Simulation summary

compound; symmetry; system; method; remark; result; experiment
WMo2S3Se3; No. 8; isolated sheet, 1-layer slab; r2SCAN+rVV10; doubtful; E_vac − E_CBM 3.61 eV; -
ZrSnTe4; No. 164; -; PBE+D3(BJ); -; near-Fermi-level density of states (DOS, window half-width ≈ 0.4 eV) 0.423 states/eV per atom; -
wilkmanite (Ni3Se4); C2/m; -; PBEsol; -; "length of lattice vector a 11.69 Å; b lattice parameter 3.634 Å; c-axis lattice parameter 6.120 Å; crystallographic density D_x 7.309 g cm⁻³; ⟨d_NN⟩ 2.390 Å; conventional unit cell angle β 120.7 degrees"; a = 12.15 Å (powder, diffraction, on the paper's own axes), density = 6.88 g/cm³ (wilkmanite)
cubic Na2S; -; (111) surface plane, slab thickness = 7.5 Å; HSE03; -; ionization potential (IP) 4.54 eV; -
BaSrF2Cl2; No. 74; -; SevenNet-l3i5+D3(BJ) (machine-learned potential); -; E_form -3.42 eV/atom; -
HfTiGa2As2; C2; (100) surface, 6.7 Å film; PBE; doubtful: it includes the strain energy of another functional's geometry; surface energy 1.23 J m⁻²; -
Cu2TlSe2; No. 139; (100) surface plane, slab thickness = 5.7 Å; BLYP; doubtful: it includes the strain energy of another functional's geometry; surface energy -0.01 J m⁻²; -
LaCoSi; P4/nmm; (100) surface, 10.1 Å film; PBE; -; surface energy 1.12 J m⁻²; -
CuInAlO4; No. 160; -; PBEsol; -; "near-Fermi-level density of states (DOS, window half-width ≈ 0.4 eV) 0.317 states/eV per atom; DOS spin polarization near E_F -62.89 %; maximum site-projected spin moment 0.609 μB"; -
CaZn3O4; No. 38; (010) surface plane, slab thickness = 3.9 Å; PET-OMAD-S (machine-learned potential); doubtful: the cells may differ in a second way, such as a distortion that only some of them made, so their differences needn't come from the stated change; surface energy 2.56 J m⁻²; -
MgCuZnO3; P3m1; -; PBEsol; -; average volume per atom 11.6 Å³/atom; -
PbGeCTe; No. 156; -; MS2; -; "near-Fermi-level density of states (DOS, window half-width ≈ 0.2 eV) 0.235 states/eV per atom; Fermi-surface average of v_F 12.56 10⁵ m/s"; -
CuZnAl4; I422; Ag substituting for Cu, 1 in 4; RPBE; -; near-Fermi-level density of states (DOS, window half-width ≈ 0.4 eV) 0.270 states/eV per atom; -
ZrTiCoSi2; No. 119; substitutional Ta impurity at the Ti site (Ta_{Ti}), doped with 11.1% tantalum; PBEsol; -; "length of lattice vector a 3.759 Å; c-axis lattice parameter 10.63 Å; mean dopant–neighbour distance over the 8 closest atoms 2.561 Å; relative change in volume per atom 0.447 %"; -
YIn3N4; No. 221; substitutional Si impurity at the N site (Si_{N}) (next to 4 In and 2 Y), site fraction 1/16; LDA; -; near-Fermi-level density of states (DOS, window half-width ≈ 0.4 eV) 0.154 states/eV per atom; -
PdTeSe; No. 156; substitutional I impurity at the Te site (I_{Te}), doped with 11.1% iodine; PBEsol; -; "length of lattice vector a 3.910 Å; c-axis lattice parameter 4.882 Å; mean dopant–neighbour distance over the 3 closest atoms 2.700 Å; relative change in volume per atom 0.842 %"; -
MgO; No. 225; (110) surface plane, slab thickness = 7.5 Å; PBEsol+D3(BJ); -; E_vac − E_CBM 2.43 eV; MgO (Fm-3m): electron affinity = 1 eV
HfSiO; No. 129; (100) surface plane, slab thickness = 8.2 Å; rev-vdW-DF2; doubtful; near-Fermi-level density of states (DOS, window half-width ≈ 0.2 eV) 0.352 states/eV per atom; -
Pb2GeSi3C3Sn3; No. 8; -; PBE; -; E_form 0.62 eV/atom; -
HfTiS2Se2; P2/m; sheet, 2 layers; rVV10; -; energy of cleavage 0.41 J m⁻²; -
V2NbTa2C5; No. 71; -; PBEsol; -; "length of lattice vector a 3.070 Å; b lattice parameter 4.348 Å; c-axis lattice parameter 15.31 Å; crystallographic density D_x 10.02 g cm⁻³; ⟨d_NN⟩ 2.152 Å; minimum nearest-neighbour distance 2.135 Å"; -
PdPtGeSi; No. 6; -; PBE; -; "average distance from Pt to its 10 nearest neighbors 2.727 Å; average distance from Pd to its 10 nearest neighbors 2.731 Å"; -
CdZn; P-6m2; (11-20) surface, 8.7 Å film; PW91; -; near-Fermi-level density of states (DOS, window half-width ≈ 0.2 eV) 0.410 states/eV per atom; -
VNiSi; F-43m; (110) surface, 5.8 Å film; PBE; -; maximum site-projected spin moment 0.729 μB; -
θ-Al2Cu; I4/mcm; -; PBEsol; doubtful: it includes the strain energy of another functional's geometry; E_form -0.14 eV/atom; formation enthalpy = -40.2 kJ/mol (θ)
SnBiSbTe4; -; sheet; PBEsol; -; E_form -0.17 eV/atom; -
zincblende Si0.5Ge0.5; -; (110) surface plane, hydrogen-terminated film, 7.9 Å thick; PBE; -; E_vac − E_CBM 3.35 eV; -
WSTe; No. 186; isolated sheet, thickness of 2 layers; PBE+D3(BJ); doubtful; ionization potential (IP) 3.13 eV; -
SnO2; -; (010) film, about 12 Å thick, with Se for the outermost O; PBEsol; -; work function Φ 4.78 eV; -
Si5Ge2CSn2; No. 44; -; r2SCAN; -; near-Fermi-level density of states (DOS, window half-width ≈ 0.4 eV) 0.128 states/eV per atom; -
NiCuSi; No. 216; -; PBEsol; -; lowest optical phonon frequency at Γ (imaginary shown as negative) 230.4 cm⁻¹; -
SrTiO3; P4mm; neutral Li interstitial, 40-atom cell, from the pure elements; MACE-MPA-0 (machine-learned potential); -; formation enthalpy 0.50 eV; -